{"compound": "C9H11NO3", "space_group": "P1", "method": "HSE06+D3(BJ)", "theoretical smallest direct gap [eV]": 4.743}
{"compound": "Cd4 Mg1 Pb1 Se4 Te2", "space_group": "Pmm2", "system": "external pressure of 3 GPa", "method": "hybrid DFT (HSE06)", "theoretical smallest direct gap [eV]": 1.895}
{"compound": "C7H8Cl2O4", "space_group": "C2", "system": "external pressure of 2 GPa", "method": "r2SCAN0", "theoretical smallest direct gap [eV]": 6.334}
{"compound": "Cl4 H2 Sn2", "space_group": "P21/c", "system": "+2% biaxial strain parallel to (001)", "method": "hybrid DFT (HSE06)", "theoretical smallest direct gap [eV]": 4.368}
{"compound": "γ-InSe", "space_group": "R3m", "method": "evGW0@r2SCAN", "theoretical smallest direct gap [eV]": 1.433, "experiment": "smallest direct gap 1.35 eV (rhombohedral)"}
{"compound": "wolframite-type MgMoO4", "space_group": "P2/c", "method": "TASK", "theoretical smallest direct gap [eV]": 3.297, "experiment": "MgMoO4 (C2/m): band gap 4.97 eV (single crystal, optical absorption edge)"}
{"compound": "ordered LiLuPdSn0.5Si0.5", "space_group": "R3m", "system": "with the lattice vectors of Li2Lu2Pd2SiGe", "method": "mTASK", "theoretical smallest direct gap [eV]": 1.174}
{"compound": "Au1 Cl3", "space_group": "P21/c", "method": "DD-PBE0", "theoretical smallest direct gap [eV]": 3.464}
{"compound": "C6H11AuCl2S3", "space_group": "P212121", "system": "+2% uniaxial strain along [001], other dimensions held", "method": "HSE06+D3", "theoretical smallest direct gap [eV]": 4.727, "hole mass (harmonic mean over directions) [m_e]": 4.927}
{"compound": "Mg2ZnAs2", "space_group": "Ibam", "system": "+1.5% uniaxial strain along [001]", "method": "revPBE0", "remark": "doubtful: the gap is so narrow that the bands may be crossed or inverted", "theoretical smallest direct gap [eV]": 0.151}
{"compound": "Be2 Pb3 S5", "space_group": "I4/mmm", "method": "DFT (r2SCAN)", "theoretical smallest direct gap [eV]": 1.175}
{"compound": "Al2 Ba2 O5", "space_group": "P4/mmm", "system": "external pressure of 5 GPa", "method": "hybrid DFT (HSE06)", "theoretical smallest direct gap [eV]": 2.677}
{"compound": "wurtzite-derived Mg2PN3", "system": "+1.5% axial strain in the [001] direction", "method": "RS-DDH", "theoretical smallest direct gap [eV]": 6.492, "median energy of the optical transitions [eV]": 11.43}
{"compound": "Ba1 Cu2 Se2", "space_group": "Pnma", "system": "+1.5% biaxial strain parallel to (001)", "method": "GW (G0W0@r2SCAN)", "theoretical smallest direct gap [eV]": 1.167, "median energy of the optical transitions [eV]": 4.510, "experiment": "Ba1 Cu2 Se2 (Pnma): optical gap 1.8 eV (roughly, at room temperature, by optical transmission and diffuse reflectance, on a polycrystal)"}
{"compound": "O8 S1 Se1 Te2", "space_group": "Cm", "system": "under uniaxial strain of -2.4% in the [100] direction, other dimensions fixed", "method": "hybrid DFT (HSE06)", "theoretical smallest direct gap [eV]": 4.449, "energy relative to the unstrained cell [meV/atom]": 2.850, "uniaxial stress, positive in tension [GPa]": -2.082}
{"compound": "B-Ta2O5", "method": "hybrid DFT (HSE06)", "theoretical smallest direct gap [eV]": 4.853, "hole mass (harmonic mean over directions) [m_e]": 3.590, "experiment": "Ta2O5 (Amm2): band gap 4.0 eV (powder, diffuse reflectance)"}